Computed values

With optB88-vdW, we obtain for orthorhombic CuMg$_{2}$ (space group Fddd) an E$_{form}$ of -0.14 eV per atom. Experiment gives it a formation enthalpy of -29 kJ/mol, or -0.099 eV per atom (by calorimetry).

Calculations on orthorhombic SiS2 (space group Ibam) with r2SCAN0 yield an E$_{form}$ of -0.81 eV per atom. Experiment gives it a formation enthalpy of -250.6 kJ/mol (298 K).

Calculations on tetragonal SnFeRh$_{2}$ (space group I4/mmm) with vdW-DF-cx yield an E$_{form}$ of -0.28 eV per atom.

Calculations on RbSc(SeO3)2 (space group P63mc) with r2SCANh yield an E$_{form}$ of -1.89 eV per atom.

With PBE+D3, we obtain for rock-salt yttrium mononitride (space group Fm-3m) an E$_{form}$ of -1.85 eV per atom. In experiments on YN (Fm-3m), the formation enthalpy is -71.5 kcal/mol, or -1.55 eV/atom (fcc, 298 K).

Calculations on hexagonal W$_{5}$B$_{21}$ (space group P6$_{3}$/m) with SCAN yield an E$_{form}$ of -0.18 eV per atom.

Calculations on KZn4(BO3)3 (space group P2/c) with B3LYP yield an E$_{form}$ of -2.20 eV per atom.

With r2SCAN-L, we obtain for tetragonal Ga$_{4}$Pb$_{4}$GeS$_{12}$ (space group P-42$_{1}$c) an E$_{form}$ of -0.72 eV per atom.

With r2SCANh, we obtain for orthorhombic germanium monoselenide an E$_{form}$ of -0.20 eV per atom. When it is measured, the formation enthalpy is -50.3 kJ/mol (298.15 K).

With OFR2, we obtain for cubic PbPd$_{3}$ (space group Pm-3m) an E$_{form}$ of -0.30 eV per atom. In experiments on it, the formation enthalpy is -0.3068 eV/atom (high-temperature direct synthesis calorimetry).

Calculations on CrLiGe$_{2}$O$_{6}$ pyroxene with HSE06+D3 yield an E$_{form}$ of -2.02 eV per atom.

With PET-OMat (a learned potential that was trained on PBE), at its own relaxed structure and not DFT's, we obtain for α-ditantalum carbide (space group P-3m1) an E$_{form}$ of -0.60 eV per atom. As measured, it has a formation enthalpy of -51 kcal/mol, or -0.737 eV/atom (298 K).